compound  symmetry  system  method  result  lab value
CoAgCu₂  P6/mmm, #191  -  MACE-MPA-0 (machine-learned potential)  volume per atom 16.6 Å³ per atom  -
HgS  P6₃mc, #186  starting from P63mc structure 2  r2SCAN+D3(BJ)  volume per atom 25.8 Å³ per atom  HgS (F-43m): volume = 25.05 Å³/atom (diffraction)
Fe₃Pt₂  I4/mmm, #139  -  PBEsol  mean density of states in a window of roughly ±0.2 eV centred on EF 0.931 states/eV per atom; DOS spin polarization near EF -8.86 %; maximum spin magnetic moment on a single atom 2.689 Bohr magnetons  -
GeHf₅N₈  I-4, #82  -  PBE  volumetric mass density 8.673 g/cm^3; nearest-neighbor distance averaged over all atoms 1.988 angstrom; cell length a 7.553 angstrom; cell parameter along the c axis 7.231 angstrom; average nearest-neighbor distance at the 4-coordinate Hf site 2.059 angstrom  -